## thortveitite-type scandium disilicate, (001) biaxial strain, ε = -1.2%
DFT-PBEsol results
cell volume per atom: 11.3 Å3/atom
expt.: unstrained Sc2Si2O7 (C2/m): volume = 11.47 Å³/atom (diffraction)

## BaAl2S2Se2 [Cccm]
DFT (r2SCAN) results
m_h* (harmonic average over directions): 0.760 m₀

## InAlN2 [Pmc2_1]
WC results
theoretical bandgap energy: 1.43 eV
expt.: Al0.5In0.5N (alloy, wurtzite, P63mc): optical gap = 2.56 eV (film, sputtered on sapphire, degenerate n-type 10^20-10^21 cm-3, Burstein-Moss shifted)

## HfTaPt4 [Pmmm]
DFT-PBEsol results
bulk modulus: 246 GPa